DFT results

crystal; space group; system; functional; remark; result; experimental value
WZn2MgN4; I-42m; -; PBEsol on HSE06 bands+SOC; -; "300 K electron mobility averaged over x, y and z 94.75 cm²/(V s); electron mobility perpendicular to the c axis at 300 K 73.86 cm²/(V s); μn (∥ c, T = 300 K) 136.5 cm²/(V s); orientation-averaged mobility of holes at 300 K 48.46 cm²/(V s); basal-plane μp at 300 K 52.45 cm²/(V s); hole mobility μh along [001] at 300 K 40.48 cm²/(V s)"; -
Ni2Nb; Cmcm; -; rSCAN; doubtful: it includes the strain energy of another functional's geometry; formation energy from the elements -0.21 eV atom⁻¹; -
Cr5S4; I4/m; on the lattice of V5S4; r2SCAN meta-GGA; doubtful; lowest optical phonon frequency at Γ (imaginary shown as negative) -52.39 cm-1; -
In4PAsSb2; P3m1; -; r²SCAN+D3(BJ)-ATM; -; calculated energy gap 0.00 eV; -
Ga5PAs2Sb2; Imm2; -; optPBE-vdW; -; formation energy from the elements -0.24 eV atom⁻¹; -
TaNbV3; Cm; at 9 GPa; DFT (PBEsol); without LO-TO splitting; highest-frequency Γ mode without LO–TO splitting 247 cm-1; -
YAl2GaN4; Pm; -; SevenNet-0 (machine-learned potential); -; average volume per atom 12.8 A^3/atom; -
Al6N4PAs; P3m1; -; r2SCAN meta-GGA; doubtful: the result may have an error that comes from the set-up or the analysis; mean radius of the first coordination shell around the aluminum site 2.031 Å; -
Zn2MgSe3; P31m; -; AM05; -; calculated energy gap 1.59 eV; -
ZnHgCd2Se4; Cm; -0.8% biaxial strain in the (001) plane; DFT (PBEsol); -; lowest optical phonon frequency at Γ (imaginary shown as negative) 22.55 cm-1; -
stannite-type ZnCu2GeS4; -; -; r2SCAN meta-GGA; -; "D_calc 4.408 g/cc; mean nearest-neighbour distance 2.274 Å; lattice parameter along the a axis 5.281 Å; c-axis length 10.62 Å; mean nearest-neighbour (NN) distance of sulfur for a coordination number of 4 2.292 Å"; density = 4.354 g/cm³ (stannite, 300 K, X-ray), a = 5.34 Å
Tl2ZnF4; I4/mmm; -; r2SCAN meta-GGA; -; average electron effective mass 0.46 m_e; -
Sn2Al3CuY3; P-62m; -; MACE-MPA-0 (machine-learned potential); -; formation energy from the elements -0.56 eV atom⁻¹; -
Zr3S2Se4; P-3m1; on the lattice of Pt3S2Se4; r²SCAN+D3(BJ); -; lowest optical phonon frequency at Γ (imaginary shown as negative) 52.72 cm-1; -
Be2Si2P3As; C2; -; r2SCAN meta-GGA; -; mean distance between the beryllium site and the 4 closest atoms 2.197 Å; -
Cu2SrSiAs; I4mm; on the lattice of SrPd2SiAs; DFT (PBEsol); -; "density of states N(E) averaged over approximately EF ± 0.2 eV 0.271 states/eV per atom; Drude plasma energy ħω_p averaged over directions 4.407 eV; ωp (basal plane) 4.531 eV; intraband plasma energy for polarisation parallel to the c axis 4.150 eV; directionally averaged resistivity–mean free path product 18.55 10⁻¹⁶ Ω m²; (ρλ)_ab 18.07 10⁻¹⁶ Ω m²"; -
ordered Sn0.5Ge0.125Si0.375; R3m; -; GFN1-xTB (tight binding); -; lowest optical phonon frequency at Γ (imaginary shown as negative) 19.18 cm-1; -
LiAlSe2; I-42d; -; DFT (PBEsol); -; "lowest optical phonon frequency at Γ (imaginary shown as negative) 71.98 cm-1; relative permittivity εr (electronic contribution, averaged over directions) 5.107; long-wavelength index of refraction (isotropic average) 2.260; birefringence (ne − no) 0.051"; -
CdPb3SeTe3; Amm2; -; PET-OMAD-S (machine-learned potential); -; bulk modulus K 26 GPa; -
ordered Sn0.5Ge0.25Si0.25; R3m; -3% biaxial strain in the (0001) plane; GFN1-xTB (tight binding); -; average volume per atom 27.0 A^3/atom; -
AgZnZrHf; P4mm; -; PET-MAD-S 1.6 (machine-learned potential); doubtful: it relaxed to a cell whose proportions differ from the given one's by over 8%; bulk modulus K 103 GPa; -
CuGaW2O6; R3; -; HSE06 hybrid DFT; -; calculated energy gap 0.00 eV; -
InGaYLa; F-43m; -; HSE12; without LO-TO splitting; highest-frequency Γ mode without LO–TO splitting 136 cm-1; -
NiAuAg2; R3m; -; DFT (PBEsol); -; lowest optical phonon frequency at Γ (imaginary shown as negative) 53.83 cm-1; -
Zn6Zr4NbTi; I4/mmm; -; SevenNet-l3i5 (machine-learned potential); doubtful: it relaxed to a cell whose proportions differ from the given one's by over 8%; formation energy from the elements -0.22 eV atom⁻¹; -
Rb2GeF4Br2; I4/mmm; +1.5% biaxial strain in the (100) plane; r2SCAN meta-GGA; without LO-TO splitting; highest-frequency Γ mode without LO–TO splitting 582 cm-1; -
RhRuHf2; Fm-3m; -; SG4; -; average volume per atom 16.6 A^3/atom; -
ZnAl2Se4; P-42m; -; r2SCAN meta-GGA; -; calculated energy gap 2.66 eV; ZnAl2Se4 (I-4): band gap = 3.52 eV (13 K, optical energy gap)
Sc2Se3; R-3c; -; r2SCAN meta-GGA; -; average electron effective mass 1.08 m_e; -
Cd2Pb3S3Te2; R3m; -; MACE-MPA-0 (machine-learned potential); -; average volume per atom 27.6 A^3/atom; -
ScLaNa2Te4; P2/m; -; DD-RSH-CAM; -; calculated energy gap 1.97 eV; -
SrMg5N2Sb2; I4/mmm; -; HSE06 hybrid DFT; -; calculated energy gap 0.77 eV; -